First-principles data

[PBEsol] triclinic Al3InN2PAs (P1): mean atomic volume = 16.2 A^3/atom
[HSE06+D3(BJ)] monoclinic ZrGe3S2Se6 (Pm): mean atomic volume = 22.0 A^3/atom
[r2SCAN+D3(BJ)] rutile GeO2, -2% uniaxial deformation along [110]: mean atomic volume = 9.1 A^3/atom [expt.: unstrained GeO2 (P42/mnm): volume = 9.21 Å³/atom (diffraction)]
[r2SCAN+SOC] YRh2GeAs (I4mm): mean atomic volume = 17.4 A^3/atom
[LDA] hexagonal MgZnO2 (P-6m2), under an applied pressure of 1.5 GPa: mean atomic volume = 10.9 A^3/atom
[PBEsol] rhombohedral Ca2In4S7O (R3m): mean atomic volume = 22.6 A^3/atom
[PBEsol] orthorhombic TaNbN2 (Fmmm): mean atomic volume = 12.5 A^3/atom
[SevenNet-0 (machine-learned potential)] tetragonal ScPt2Cu (I4/mmm): mean atomic volume = 15.5 A^3/atom
[PBEsol] MoCu6Zn (P4/mmm): mean atomic volume = 12.2 A^3/atom
[HSE06] antiperovskite Ca3PbO (Pm-3m): mean atomic volume = 22.8 A^3/atom [expt.: volume = 22.77 Å³/atom (diffraction)]
[r2SCAN] trigonal Sc2InGaO6 (P-3m1), under an applied pressure of 3 GPa: mean atomic volume = 12.0 A^3/atom
[PBEsol] monoclinic Ni2Ga2Ge (C2/m): mean atomic volume = 13.6 A^3/atom